Formula	Symmetry	Case	Method	Remark	Result	observed
Fe<sub>2</sub>Bi<sub>5</sub>O<sub>12</sub>	P-1	-	r²SCAN+rVV10	not the ground state; doubtful: the run may have ended in a false, metastable or unconverged electronic or spin state	density of states within about 0.4 eV of the Fermi level 0.192 states/eV per atom; spin polarisation near the Fermi level 13.26 %; largest spin moment on one atom 2.852 μB	-
Sn<sub>2</sub>TiO<sub>4</sub>	P4<sub>2</sub>/mbc	-	HSE	-	calculated widest gap near the Fermi level 1.916 eV; calculated gap between filled and empty levels 1.916 eV	optical gap = 1.5 eV (roughly, the onset of the photovoltage, at an unstated temperature, by surface photovoltage spectroscopy, on a powder)
ullmannite-type IrSbSe	-	bismuth-for-antimony substitution, 1/8 substitution	evGW0@r²SCAN	-	calculated widest gap near the Fermi level 1.512 eV; calculated gap between filled and empty levels 1.512 eV	-
Ba<sub>2</sub>AgZn<sub>3</sub>In<sub>4</sub>	P-4m2	-	r²SCAN+D4	-	density of states within about 0.4 eV of the Fermi level 0.496 states/eV per atom	-
NbNi<sub>14</sub>Zn	P4/mmm	cobalt-for-nickel substitution (site 4 of 5), 1/28 substitution	r²SCAN	-	density of states within about 0.4 eV of the Fermi level 0.952 states/eV per atom; spin polarisation near the Fermi level -67.22 %; net spin moment of the cell 15.21 μB; largest spin moment on one atom 1.681 μB	-
Cd2Zn3Te5	Cm	neutral H interstitial, 30-atom cell, from the pure elements	GGA-PBEsol	-	formation energy 1.9 eV	-
thortveitite-type indium disilicate	-	lead-for-indium substitution, 1/6 substitution	GW (G0W0@HSE06)	-	calculated widest gap near the Fermi level 2.418 eV; calculated gap between filled and empty levels 2.276 eV	-
AlSi<sub>2</sub>O<sub>6</sub>	C222	germanium-for-aluminum substitution, 1/4 substitution	GGA-PBEsol	-	substitution energy 1.4 eV	-